Simulation summary

Ru2VNb [P4/mmm, tetragonal], (110) facet, 4.1 Å film / DFT-HSE06 / calculated band gap: 0.0 eV
CdHgZn3Se5 [Imm2], (100) surface, 4.1 Å film / HSE03 / calculated band gap: 2.4 eV
Cd2Cu3Ga [P63/mmc] / DFT-HSE06 / calculated band gap: 0.0 eV
In2Mg5Sr [Immm, orthorhombic] / DFT-PBEsol (remark: doubtful: it relaxed to a cell whose proportions differ from the given one's by over 8%) / calculated band gap: 0.0 eV
EuCrO4 [I41/amd], (110) surface, 5.2 Å film / DFT-PBEsol / calculated band gap: 0.0 eV
Pt2Mg5Ba [Immm, orthorhombic], (010) facet, 8.2 Å film / vdW-DF-C09 / calculated band gap: 0.0 eV
LaAuO [P4/nmm], (101) surface, 14.1 Å film / AM05 / calculated band gap: 0.5 eV
Al2In6Ba [P4/mmm, tetragonal] / MS-B86bl / calculated band gap: 0.0 eV
NbMg2Sb3 [Cmcm, orthorhombic] / DFT-PBEsol / calculated band gap: 0.0 eV
Sc3SeS2 [Immm, orthorhombic] / HSE12s / calculated band gap: 0.0 eV
WSSe [Pnma, orthorhombic], 2D form, 1 layer / rVV10 / calculated band gap: 1.6 eV; vs experiment: WSSe (P3m1): optical gap 1.84 eV (film, 1 layer, photoluminescence band centre)
Sn4CuAu2Co [P3m1, trigonal] / r2SCAN+rVV10 / calculated band gap: 0.0 eV
NiBaGe2 [R-3m, rhombohedral], (11-20) facet, 8.1 Å film / r2SCAN+rVV10 / calculated band gap: 0.0 eV
Y2CaSe4 [Imma, orthorhombic], (110) facet, 14.5 Å film / DFT-HSE06 / calculated band gap: 2.4 eV
ZrSnS2Te2 [Pm], sheet, 5 layers / r2SCAN+D3(BJ) / calculated band gap: 0.0 eV
MgK2GeS4 [C2, monoclinic], (100) facet, 3.5 Å film / DFT-r2SCAN / calculated band gap: 2.6 eV
Zn2AuY3 [P-3m1, trigonal], (10-10) facet, 13.0 Å film / HSE12 / calculated band gap: 0.0 eV
Y2CoZn [P4/mmm] / DFT-HSE06 / calculated band gap: 0.0 eV
Tl3SeF [P21/m] / DFT-HSE06 / calculated band gap: 0.8 eV
Mg2BaP2O8 [P-3, trigonal] / DFT-PBEsol / calculated band gap: 4.9 eV
Zn2Zr4O [P-1, triclinic] / vdW-DF-cx / calculated band gap: 0.0 eV
Zn3Pd [I4/mmm, tetragonal], (100) facet, 5.7 Å film / DFT-PBEsol / calculated band gap: 0.0 eV
Au4Cu2Zn3, (001) film, about 12 Å thick (on the ordered crystal's own axes), with Pd for the outermost Au / DFT-r2SCAN / calculated band gap: 0.0 eV
Co3Ge2 [R-3m, rhombohedral], (10-11) facet, 4.2 Å film / DFT-PBEsol / calculated band gap: 0.0 eV
Cu5CoY6 [Immm, orthorhombic], (001) facet, 21.6 Å film / HSE12 / calculated band gap: 0.0 eV
Ag2SiS3 [P21/c, monoclinic] / ωB97X / calculated band gap: 7.3 eV
IrSc6As2 [P-62m, hexagonal], (10-10) facet, 19.0 Å film / DFT-HSE06 / calculated band gap: 0.0 eV
Rb3OI [P63/mmc, hexagonal], (11-20) facet, 15.4 Å film / HSEsol+SOC / calculated band gap: 1.7 eV
Hf3ZrS4Te4 [Pm] / r2SCAN+D3(BJ) / calculated band gap: 0.0 eV
NiPt3Fe2 [P4/mmm, tetragonal] / HISS / calculated band gap: 0.0 eV
NiCo2Ru2Si10, film with its surfaces parallel to the (110) planes, about 9 Å thick (on the ordered crystal's own axes), with Ir for the outermost Co / DFT-HSE06 / calculated band gap: 0.0 eV
Sn2InAu8 [C2/m, monoclinic], (001) facet, 6.4 Å film / DFT-HSE06 / calculated band gap: 0.0 eV